Compound & Symmetry & System & Method & Remark & Result & experimental value \\
\hline
Cu3AlIn2O6 & C2/m & - & DFT (PBE) & - & calculated smallest direct gap 0.855 eV & - \\
rock salt lithium chloride(110) & Fm-3m, no. 225 & film thickness 16.1 Å & SevenNet-l3i5 (machine-learned potential) & - & surface energy 0.30 J/m2 & - \\
hexagonal diamond silicon(0001) & - & H-terminated 9.5 Å slab & DFT (PBE) & - & electron affinity 3.74 eV & - \\
MoReS2Se2 & Cm, no. 8 & - & PBE+D3(BJ) & - & lattice constant a 12.57 Å; lattice constant b 3.174 Å; lattice constant c 5.559 Å; density 7.638 g/cm³; mean distance to the nearest neighbour 2.428 Å; β of the conventional cell 98.65 ° & - \\
SnPb3Se4 & Pm-3m, no. 221 & - & DFT (PBEsol) & - & lattice constant a 6.068 Å & - \\
AlB3N2AsP & Cm, no. 8 & - & r2SCAN meta-GGA & - & mean distance from P to its 3 nearest neighbours 1.841 Å; mean distance from As to its 3 nearest neighbours 1.941 Å & - \\
ZrPtGe2 & Pmn21, no. 31 & - & PET-OMat-S (machine-learned potential) & - & formation energy -0.57 eV/atom & - \\
Ga5Al2As3Sb4 & R3m & - & DFT (PBE) & - & calculated gap between filled and empty levels 0.000 eV & - \\
WGeSi(110) & I4mm, no. 107 & film thickness 4.6 Å & PW91 & doubtful: it includes the strain energy of another functional's geometry & surface energy 1.78 J/m2 & - \\
Ba4HF3Cl4 & I-42m, no. 121 & - & PET-MAD-S 1.6 (machine-learned potential) & - & bulk modulus 42 GPa & - \\
chalcopyrite copper indium diselenide & I-42d, no. 122 & In-site Ti, sublattice concentration 1/8 & DFT (PBEsol) & - & substitution energy -0.47 eV & - \\
SnSiGe2 & P-4m2, no. 115 & - & DFT (PBE) & - & volume 25.6 Å³/atom & - \\
Sc2GaAl3N6 & Cm, no. 8 & - & DFT (PBEsol) & - & hole mass (harmonic mean over directions) 4.143 m_e; shear modulus (Hill average) 70.18 GPa; Young's modulus (Hill average) 185.6 GPa; highest zone-centre vibration of the computed cell 695.0 cm⁻¹; energy of mixing from GaAlN2 and ScAlN2 in the R3m structure 15.23 meV/atom; Poisson's ratio (Hill average) 0.322 & - \\
Cd2TeSe & P-4m2, no. 115 & - & bond-order (force field) & - & volume 30.6 Å³/atom & - \\
CoTiO3 & R-3 & - & PBEsol+U & - & largest spin moment on one atom 2.680 μB & ordered moment 3.08 μB (ilmenite, for Co, 1.5 K, neutron powder diffraction) \\
gallium phosphide (GaP) & - & (110) surface, film thickness 5.8 Å & vdW-DF-C09 & doubtful: it includes the strain energy of another functional's geometry & surface energy 1.07 J/m2 & surface energy 0.94 J/m² ((110) face, fracture energy, fracture experiments) \\
β-silver selenide(100) & - & film thickness 4.5 Å & revPBE & - & electron affinity 4.00 eV & - \\
LiGaS2 & R3m & - & DFT (PBE) & - & shear modulus (Hill average) 18.49 GPa; Young's modulus (Hill average) 47.74 GPa; elastic constant C11 82.05 GPa; elastic constant C12 34.56 GPa & - \\
WMoTe4 & Pmn21, no. 31 & two-dimensional (2D) nanosheet, 2-layer & r2SCAN meta-GGA & - & work function 4.53 eV & - \\
Ge2HfSiN4O2 & P1, no. 1 & - & SCAN & doubtful: it includes the strain energy of another functional's geometry & formation energy -1.34 eV/atom & - \\
LiRuGa2 & Fm-3m & (110) surface, 8.6 Å film & DFT (PBE) & - & surface energy 0.94 J/m2 & - \\
FeYAsS(100) & P4/nmm, no. 129 & film thickness 4.4 Å & DFT (PBE) & doubtful: the gap is so narrow that the bands may be crossed or inverted & calculated band gap 0.05 eV & - \\
A-type scandium oxide(0001) & - & film thickness 22.2 Å & DFT (PBE) & - & ionization potential 6.81 eV & - \\
YScTaNbO8 & P2 & - & DFT (PBE) & - & hole mass (harmonic mean over directions) 2.027 m_e & - \\